Calculated properties

Al15 Cu8 O32 Sb1 (space group #12); r2SCAN+U; volume per atom 9.6 Å³/atom
Cr5 V4 (space group #139); DFT-PBEsol; volume per atom 11.8 Å³/atom
Cd1 N1 Sc2 (space group #194); DFT-r2SCAN; volume per atom 17.0 Å³/atom
tetragonal Ru2Si3 (space group P-4c2); r2SCAN+rVV10; volume per atom 13.7 Å³/atom; vs measured: volume 13.47 Å³/atom (diffraction)
Cd1 In1 Li1 Se3 (space group #8); r2SCAN+rVV10; volume per atom 26.6 Å³/atom
Au1 C16 Ta8 Tm7 (space group #2); DFT-r2SCAN; volume per atom 12.7 Å³/atom
Co13 Pd2 (space group #2); DFT-r2SCAN; volume per atom 11.6 Å³/atom
Au2 Ca3 Pb3 (space group #189); DFT-r2SCAN; volume per atom 26.6 Å³/atom
Cr1 Cu1 O2 (space group #166); r2SCAN+U; volume per atom 10.9 Å³/atom; vs measured: volume 10.91 Å³/atom (diffraction)
Cu2 Mg1 Se4 Si1 (space group #121); r2SCAN+rVV10; volume per atom 21.7 Å³/atom; vs measured: Cu2 Mg1 Se4 Si1 (Pmn21): volume 21.98 Å³/atom (293 K, diffraction)
CsCl-type DyAl; DFT-r2SCAN; volume per atom 23.0 Å³/atom
Ti8In8ON3 (space group R-3m); DFT-r2SCAN; volume per atom 16.4 Å³/atom
Cu1 Li2 O8 W2 (space group #2); r2SCAN+U; volume per atom 10.7 Å³/atom; vs measured: volume 10.64 Å³/atom (diffraction)
Hg1 Se1 Tl1 (space group #14); DFT-r2SCAN; volume per atom 31.5 Å³/atom
orthorhombic Mo9Se11; DFT-r2SCAN; volume per atom 22.3 Å³/atom; vs measured: Mo9Se11 (P63/m): volume 23.29 Å³/atom (293 K, diffraction)
Fe3C-type Pd3Si; DFT-r2SCAN; volume per atom 14.5 Å³/atom
Na2ZrTe3 (space group C2/m); r2SCAN+rVV10; volume per atom 29.4 Å³/atom
Ba2 O10 W3 (space group #12); r2SCAN+rVV10; volume per atom 13.4 Å³/atom
In2GeTe (space group P-4m2); r2SCAN+rVV10; volume per atom 32.2 Å³/atom
As1 Dy1 Pt1 (space group #194); DFT-r2SCAN; volume per atom 20.0 Å³/atom
Mg1 O1 Sc2 (space group #166); DFT-PBEsol; volume per atom 16.9 Å³/atom
Cd31 Se32 Ti1 (space group #221); DFT-r2SCAN; volume per atom 22.9 Å³/atom
Ca1 Sb4 Te7 (space group #164); DFT-r2SCAN; volume per atom 34.1 Å³/atom
La2 Mn1 Ni1 O6 (space group #14); DFT-HSE06; volume per atom 11.6 Å³/atom
Ag2 Hg1 Se4 Sn1 (space group #82); r2SCAN+rVV10; volume per atom 27.7 Å³/atom; vs measured: Ag2 Hg1 Se4 Sn1 (Pmn21): volume 27.13 Å³/atom (diffraction)
C6 Ta1 Ti5 (space group #12); DFT-r2SCAN; volume per atom 10.3 Å³/atom
Ba3 Fe2 O8 Ti1 (space group #40); r2SCAN+U; volume per atom 14.4 Å³/atom
Bi1 Cu4 O32 W8 Y3 (space group #5); DFT-HSE06; volume per atom 12.6 Å³/atom
Ge3 In3 Ni5 Rh1 (space group #25); DFT-r2SCAN; volume per atom 16.0 Å³/atom
O5 Sr3 Ti1 (space group #140); r2SCANh; volume per atom 15.1 Å³/atom
SrV10O15 (space group Cmce); r2SCAN+U; volume per atom 10.7 Å³/atom; vs measured: volume 10.29 Å³/atom (diffraction)
Ba1 Te4 Y2 (space group #62); r2SCAN+rVV10; volume per atom 35.5 Å³/atom; vs measured: volume 34.95 Å³/atom (diffraction)